Computed values

r²SCAN run on Ca5Al2Sb6 (Pbam) (remark: without LO-TO splitting) finished: highest Γ-point phonon frequency = 312 cm^-1
r²SCAN+rVV10 run on KNa5H4F2 (P-3m1) finished: density = 1.92 g/cm³, energy above the convex hull of competing phases = 18 meV atom⁻¹, cohesive energy = 2.65 eV/atom
HSE06 run on NaN3 (Pmmn) finished: high-frequency dielectric constant = 2.36, lowest optical phonon frequency at Γ = 93 cm^-1, highest optical phonon frequency for q → 0 including the nonanalytic term = 2318 cm^-1 [measured: NaN3 (R-3m): electronic permittivity 2.2]
r²SCAN run on GeSi2Se6 (P1) finished: enthalpy of formation = -0.43 eV/atom
r²SCAN+rVV10 run on KPt2Sn2 (P4/nmm) finished: enthalpy of formation = -0.51 eV/atom
r²SCAN+rVV10 run on NaHgBS3 (P-6c2) finished: lowest optic-mode frequency ω_opt,min = 34 cm^-1, highest optical phonon frequency for q → 0 including the nonanalytic term = 882 cm^-1, total width Δω of the hyperbolic spectral ranges = 93 cm^-1
r²SCAN run on YCuP2 (P21/m) finished: magnetization M = 0.00 μ_B/atom
Boltzmann equation in PET-MAD, on a structure that the potential relaxed and DFT didn't run on beryllium hydride (P3121), temperature: 300 finished: off-diagonal fraction κOD/κL at 300 K (phonon Boltzmann transport, MLFF) = 7 %, four-phonon scattering fraction for heat-carrying phonons at 300 K (BTE, MLIP) = 23 %, phonon mean free path at which the normalized cumulative κL reaches 0.5 (BTE with an MLFF, T = 300 K) = 23.2 nm, MLIP lattice thermal conductivity in the a direction at 300 K from the phonon BTE = 6.70 W/m-K, lattice thermal conductivity along the b axis at 300 K from the Boltzmann transport equation with a machine-learning potential = 6.70 W/m-K, κL,c(300 K) from MLIP + phonon BTE = 12.42 W/m-K
LDA run on Ca2TlN (R-3m) finished: density = 5.80 g/cm³, density of states at the Fermi energy = 0.28 per eV per atom
r²SCAN+rVV10 run on Li4Sr3CaAs4 (P63mc) finished: enthalpy of formation = -1.21 eV/atom
r²SCAN+rVV10 run on Ag2ICl (P3m1) finished: density = 5.20 g/cm³, energy above the convex hull of competing phases = 71 meV atom⁻¹, cohesive energy = 2.68 eV/atom
r²SCAN+rVV10 run on lithium tetrasilicate (R3) finished: εs = 4.0
r²SCAN run on barium iron tantalate (P4/mmm) (remark: or more) finished: electron effective mass in the heaviest direction = 50 m0, mh* along the heaviest direction = 50 m0
r²SCAN+U run on KNiO2 (I-42d) finished: enthalpy of formation = -1.20 eV/atom
r²SCAN+rVV10 run on potassium fluoroborate (Cmcm) finished: mean atomic volume = 15.1 A^3/atom [measured: KBF4 (Pnma): volume 11.61 Å³/atom (diffraction)]
HSE06 run on MgCd2P2 (P-3m1) finished: calculated E_gap = 0.95 eV
derived from a sum over the Fermi surface (r²SCAN on LDA's structure, without spin-orbit coupling) run on Cs2PdSn6 (P-62m) finished: plasma frequency anisotropy ωp,max/ωp,mid = 4.6
GGA-PBEsol run on Th2Ni2SnBi (P-4m2) finished: electron-phonon-coupling-weighted log-average phonon energy = 10.3 meV, λL (clean limit) = 82 nm, ξ0 (clean limit) = 1183 nm, λ⟨ω²⟩ = 61 meV²
r²SCAN run on ScCrB4 (Cmmm) finished: enthalpy of formation = -0.73 eV/atom
a learned potential, which relaxed it where DFT didn't run on IrAlSi (F-43m) finished: equilibrium volume predicted by a machine-learned interatomic potential = 15.72 A^3/atom, MLIP formation energy of the MLIP-relaxed structure = -0.594 eV/atom, MLIP E_hull (MLIP-relaxed structure) = 96 meV atom⁻¹
r²SCAN run on SrMg2N2 (P-3m1) finished: enthalpy of formation = -0.87 eV/atom
r²SCAN+rVV10 run on K3NbWO7 (Pnnm) finished: mean atomic volume = 14.0 A^3/atom
GGA-PBEsol run on RhPt4SnP (P4/mmm) finished: calculated E_gap = 0.00 eV
r²SCAN run on Ba2Au3Ge5 (P4mm) finished: enthalpy of formation = -0.48 eV/atom